Computed values

According to HSE06 hybrid DFT, InAl3P2SbAs [Cm] ((100) plane strained biaxially by -2%) has a calculated band gap of 1.49 eV.
At the MVS level, Ru2Ni3Al3Si2 [Amm2] (+1% biaxial strain in the (001) plane) shows a calculated band gap of 0.00 eV.
According to r2SCAN meta-GGA, ordered Ti2Al0.5Ga0.5 [Cmmm] has a calculated band gap of 0.00 eV.
According to mBEEF, intermetallic MnNi5Al4 [P4/mmm] has a calculated band gap of 0.00 eV.
At the r2SCAN meta-GGA level, RbKLu2P2O [I4mm] (fixed RbKSc2P2O cell) shows a calculated band gap of 0.39 eV.
According to LAK, intermetallic Ti4PbSn [P-6m2] (fixed Ti4GaSn cell) has a calculated band gap of 0.00 eV.
At the mBJ level, Ag5FCl4 [I4/mmm] shows a calculated band gap of 2.22 eV.
At the DFT (PBEsol) level, Ti3NbMo4 [P4/mmm] shows a calculated band gap of 0.00 eV.
According to HISS, PtIr3Al4 [Im-3m] has a calculated band gap of 0.00 eV.
At the HSE06 hybrid DFT level, the strontium copper silicide SrCuSi [P63/mmc] shows a calculated band gap of 0.00 eV.
According to BLYP, Cd6SnS3Se4 [Cm] (-1% biaxial strain in the (001) plane) has a calculated band gap of 0.00 eV.
According to DFT-LDA, CuCNS [P63mc] ([11-20] axis strained uniaxially by -3%) has a calculated band gap of 2.14 eV. Experiment gives unstrained CuCNS (P63mc) a band gap of 3.6 eV.
According to LDA+U, TlCrF6 [R-3] has a calculated band gap of 1.53 eV.
At the LDA (VWN) level, stannite-type Cu2ZnGeS4 (applied [001]–[100] shear of +4.5%) shows a calculated band gap of 0.35 eV. Experiment gives unstrained Cu2ZnGeS4 (stannite, I-42m) a band gap of 2.25 eV (300 K, direct).
At the RS-DDH level, C14H12N2S4 [P-1] shows a calculated band gap of 2.07 eV.
At the rMS-RPBEl level, intermetallic Re3Pt [Pm-3m] shows a calculated band gap of 0.00 eV.
At the r2SCAN+rVV10+SOC level, 1T-NbS2 (at 2 GPa) shows a calculated band gap of 0.00 eV. In the lab, NbS2 (2H, P63/mmc) at ambient pressure shows a band gap of 0 eV (a metal, no gap).
According to vdW-DF2, the iridium niobium germanide Ir2NbGe2 [I4/mmm] has a calculated band gap of 0.00 eV.
According to optB88-vdW, TaNiB [Cmcm] (at 4 GPa) has a calculated band gap of 0.00 eV.
At the AM05 level, intermetallic LaCu2Ga [R-3m] shows a calculated band gap of 0.00 eV.
At the DFT (PBEsol) level, the lead aluminum niobium oxide Pb2AlNbO6 [Fm-3m] ([110] axis strained uniaxially by +2.4%) shows a calculated band gap of 2.33 eV.
According to GLLB-SC, chalcopyrite CuBSe2 [I-42d] (-0.5% biaxial strain in the (100) plane) has a calculated band gap of 2.64 eV.
At the DFT (PBEsol) level, intermetallic Ba2IrNiZn6 [R-3m] ([1-100] axis strained uniaxially by -2%) shows a calculated band gap of 0.00 eV.
At the r2SCANh level, ZrP2O6H2 [P-3m1] ((0001) plane strained biaxially by -1.6%) shows a calculated band gap of 6.11 eV.
According to DFT-LDA, BaSeF6 [C2] (fixed BaSF6 cell) has a calculated band gap of 4.61 eV.
At the evGW@r2SCAN level, scheelite-type RbReO4 shows a calculated band gap of 8.39 eV.
According to evGW@r2SCAN, C2H4N2S2 [P21/c] (at 3 GPa) has a calculated band gap of 4.34 eV.
At the PBEsol+DMFT level, TaNiGa [Cmcm] shows a calculated band gap of 0.00 eV.
According to HSE06 hybrid DFT, GeSb3 [R-3m] has a calculated band gap of 0.00 eV.
According to r2SCAN meta-GGA, Pu4As3P [Pm-3m] (+1% biaxial strain in the (001) plane) has a calculated band gap of 0.00 eV.
At the M06-HF level, Sr4P2ClI [R-3m] shows a calculated band gap of 5.79 eV.
At the r2SCAN-L level, Y2PtZn [P4/mmm] (on the lattice of Y2NiZn) shows a calculated band gap of 0.00 eV.